Calculated properties

We ran r2SCAN+SOC on Y$_{2}$NiAl$_{8}$ in P4/mmm and found that its density of states within about 0.4 eV of the Fermi energy is 0.289 states/eV per atom.
When the (110) surface plane of TiRh$_{4}$Al$_{5}$ in P4/mmm (6.3 Å film) is calculated with r2SCAN+SOC, the density of states within about 0.2 eV of the Fermi energy is 0.586 states/eV per atom.
When Sb at the Ti position in CaTi$_{2}$O$_{4}$ in Cmcm (1 in 12) is calculated with PET-OMAD-S (machine-learned potential), the substitution energy is 6.07 eV.
We ran PBEsol on Hf$_{2}$PdNi$_{3}$Al$_{2}$ in P3m1 and found that its density of states within about 0.2 eV of the Fermi energy is 0.603 states/eV per atom, its polycrystalline shear modulus in the Voigt-Reuss-Hill approximation is 66.75 GPa, its aggregate Young's modulus Y (VRH) is 176.9 GPa, its single-crystal elastic constant C11 is 263.8 GPa, its single-crystal elastic constant C12 is 129.1 GPa and its single-crystal elastic constant C13 is 116.1 GPa.
When MnB$_{2}$SnO$_{6}$ in R-3 is calculated with r2SCAN+rVV10, the theoretical widest DOS gap near the Fermi level E$_{F}$ is 2.236 eV and the theoretical gap between the highest occupied and lowest unoccupied levels is 2.236 eV.
We ran OFR2 on Si at the As position (site 1 of 2) in B$_{5}$N$_{3}$As$_{2}$ in Cm (1 in 6) (remark: doubtful: it includes the strain energy of another functional's geometry) and found that its substitution energy is -0.62 eV.
We ran rMS-RPBEl on a neutral Sb vacancy in Ag$_{6}$InSb in P4/mmm (32-atom cell, from the pure elements) (remark: doubtful: it includes the strain energy of another functional's geometry) and found that its formation energy is 0.96 eV.
We ran HSE12s+SOC on MgPdAuZn5 in C2/m (remark: doubtful: it includes the strain energy of another functional's geometry) and found that its energy of mixing ΔE$_{mix}$ (reference states: MgPd$_{2}$Zn$_{5}$ and MgAu$_{2}$Zn$_{5}$, both in space group Immm) is 5.373 meV/atom.
We ran optB88-vdW on the (11-20) surface of KZrTe2 in R3m (4.1 Å film) (remark: doubtful: the cell's symmetry or starting geometry may have kept it from a lower structure) and found that its density of states within about 0.2 eV of the Fermi energy is 1.018 states/eV per atom.
When a neutral Ni vacancy (site 1 of 3) in Y$_{2}$Ni$_{4}$Ge$_{3}$Si in P-4m2 (30-atom cell) is calculated with PBEsol, the density of states within about 0.4 eV of the Fermi energy is 0.522 states/eV per atom.
We ran r2SCAN-L on the (001) surface plane of V$_{3}$CrMn in Cmcm (8.1 Å film) and found that its density of states within about 0.2 eV of the Fermi energy is 0.912 states/eV per atom.
When a neutral Br vacancy (site 2 of 2) in Ti$_{2}$HgBr$_{4}$ in C2/m (28-atom cell, from the pure elements) is calculated with PBEsol, the formation energy is 3.30 eV.
We ran PBEsol on the (11-20) surface plane of Au$_{3}$ZnSn$_{3}$ in R-3 (7.9 Å film) and found that its electron work function is 4.41 eV.
When Ca substituting for Ta (site 2 of 2) in 6R-TaS2 in R3m (1 in 8) is calculated with HSE06, the density of states within about 0.4 eV of the Fermi energy is 0.292 states/eV per atom.
When FeNiGe in P63/mmc is calculated with PBEsol (remark: not the ground state), the ΔE$_{f}$ is -0.21 eV/atom.
When Ta at the Ge position in rutile GeO$_{2}$ (1 in 8) is calculated with DD-RSH-CAM, the theoretical widest DOS gap near the Fermi level E$_{F}$ is 3.443 eV and the cell spin magnetic moment is 1 Bohr magnetons. Measurements on undoped GeO2 (rutile, P42/mnm) find a band gap of 4.68 eV (10 K, optical absorption).